{"formula": "Mg2SnZnO4", "sg": "I4mm", "case": "under 6 GPa", "xc": "PET-OMat-S+D3(BJ) (machine-learned potential)", "V/N [Å³ per atom]": 11.1}
{"formula": "ordered SrHf0.5Ti0.5O3", "sg": "Pmm2", "case": "[100] axis strained uniaxially by +2.25%", "xc": "MACE-MPA-0 (machine-learned potential)", "V/N [Å³ per atom]": 13.6}
{"formula": "AlB3P4", "sg": "P-43m", "case": "[111] axis strained uniaxially by +0.5%", "xc": "PBEsol", "unit-cell parameter a [Å]": 4.790, "density [g/cm³]": 2.770, "average nearest-neighbor distance [Å]": 2.051, "smallest first-neighbour distance of phosphorus [Å]": 2.024, "d_max from P to its first coordination shell [Å]": 2.233}
{"formula": "ordered InP0.75Sb0.25", "sg": "Amm2", "xc": "SevenNet-0 (machine-learned potential)", "remark": "without LO-TO splitting", "ω_max(Γ) [cm-1]": 284}
{"formula": "PbSrSn2O6", "sg": "P4mm", "xc": "PBE", "V/N [Å³ per atom]": 14.0}
{"formula": "Nb5C2N3", "sg": "C2/m", "xc": "revPBE", "V/N [Å³ per atom]": 11.2}
{"formula": "IrSi", "sg": "P213", "xc": "PBE", "remark": "without LO-TO splitting", "ω_max(Γ) [cm-1]": 342}
{"formula": "Bi2Te3", "sg": "R-3m", "xc": "PBE+D3(BJ)", "V/N [Å³ per atom]": 33.4, "experimental value": "volume = 33.87 Å³/atom (diffraction)"}